ZnReF₆ (R3̄), (112̄0) facet, d_slab = 5.2 Å
functional: PBEsol
highest spin moment of any atom: 1.552 μB

Sc₃Ir₂Sn (P4/mmm)
functional: PET-OMat-S (machine-learned potential)
remark: without LO-TO splitting
highest-frequency Γ mode without LO–TO splitting: 322 cm^-1

Ti₂Rh₄Ni₂B (I4/mmm)
functional: PBEsol
softest optical mode frequency at q = 0 (negative if unstable): 80.33 cm^-1

D019 MoIr₃, Pd_Ir, 1-in-18 replacement
functional: PBEsol
mean density of states in a window of roughly ±0.4 eV centred on EF: 0.657 states/eV per atom

BaSr₄Ca₄ (I4/mmm), neutral Nᵢ, 27-atom supercell
functional: MS-B86bl
mean density of states in a window of roughly ±0.4 eV centred on EF: 1.083 states/eV per atom

Au8Cu4Bi (C2/m)
functional: r2SCAN+SOC
mean density of states in a window of roughly ±0.4 eV centred on EF: 0.362 states/eV per atom

LaPt₂Ni (C2/m), Y_La (20-fold site), 1-in-9 replacement
functional: SOGGA
mean density of states in a window of roughly ±0.4 eV centred on EF: 0.777 states/eV per atom
spin polarization near EF: -5.34 %
total spin moment ms of the cell: 1.938 μB
highest spin moment of any atom: 0.206 μB

Cs₂MnSnTe₄ (Fddd), (001) facet, d_slab = 12.7 Å
functional: HISS
EA: 3.11 eV

LaY₄LuO₉ (Cm)
functional: HISS
calculated largest Eg near the Fermi energy: 6.182 eV
calculated E_LUMO − E_HOMO: 6.182 eV

PtCu3 (Pm-3m), Li substituting for Pt, 1 in 8
functional: r²SCAN
mean density of states in a window of roughly ±0.4 eV centred on EF: 0.374 states/eV per atom

Ni₄CuAl₃ (P4/mmm)
functional: LDA
mean density of states in a window of roughly ±0.2 eV centred on EF: 0.468 states/eV per atom

TaTi₃Mo₅ (Cm)
functional: EAM (force field)
Voigt–Reuss–Hill shear modulus: 85.10 GPa
VRH-averaged elastic modulus E: 222.2 GPa
maximum zone-centre vibrational frequency of the computational cell: 293.6 cm^-1
formation energy referenced to the Fmmm phases of Ti₄Mo₅ and Ta₄Mo₅: 21.07 meV/atom
Poisson's ratio (Voigt–Reuss–Hill average): 0.305
polycrystalline longitudinal elastic wave velocity vl: 5.795 km/s

diamond cubic Si (Fd-3m), Cd substituting for Si, 1 in 54
functional: r2SCAN+rVV10
remark: doubtful: the moment doesn't fit the electron count, so bands are partly filled on this k-mesh
total spin moment ms of the cell: 0.750 μB
highest spin moment of any atom: 0.053 μB

CaScAu₄Al₂ (R3̄m), neutral Sc_Ca, 32-atom supercell
functional: HSE06
mean density of states in a window of roughly ±0.4 eV centred on EF: 0.335 states/eV per atom

NbTi₂SiC₄ (Pm)
functional: r²SCAN
remark: doubtful: the cells may differ in a second way, such as a distortion that only some of them made, so their differences needn't come from the stated change
volumetric mass density: 4.689 g/cm³
mean nearest-neighbour distance: 1.965 Å
conventional unit cell angle β: 91.08 degrees
average distance between Nb and its 4 nearest neighbours: 2.148 Å

LaVO4 (I41/a), (001) surface, 5.9 Å film
functional: HISS
calculated bandgap: 5.72 eV
experiment: bulk LaVO4 (monoclinic monazite, P21/c): band gap = 3.5 eV (powder)

Zn₂SnSiN₄ (Pmn2₁), Bi_Si, 1-in-4 replacement
functional: HSE06
calculated largest Eg near the Fermi energy: 0.919 eV
calculated E_LUMO − E_HOMO: 0.284 eV
total spin moment ms of the cell: 1 μB
highest spin moment of any atom: 0.171 μB

Cd₃Hg₂SeTe₄ (R3m)
functional: Stillinger-Weber (force field)
atomic volume: 32.6 Å^3/atom

Ag₂Se₂S (C2/m)
functional: r²SCAN
atomic volume: 23.5 Å^3/atom

fct CoPt, Sb_Co, 1-in-16 replacement
functional: r2SCAN+rVV10
highest spin moment of any atom: 2.213 μB

Mg₅Rh₄Ga₂ (P1̄), (001) facet, d_slab = 14.9 Å
functional: HISS
work function φ: 4.32 eV

Cd₅ZnS₄Te₂ (P3m1), Se_Te (site 2 of 2), 1-in-8 replacement
functional: GW (G₀W₀@r2SCAN)
calculated largest Eg near the Fermi energy: 0.697 eV
calculated E_LUMO − E_HOMO: 0.697 eV

PdNi (C2/m), (001) surface, 8.6 Å film
functional: r²SCAN
work function φ: 4.70 eV

Au₆AgSn₈ (R3̄), (101̄1) facet, d_slab = 13.1 Å
functional: PET-OMat-S (machine-learned potential)
specific surface energy: 0.41 J/m²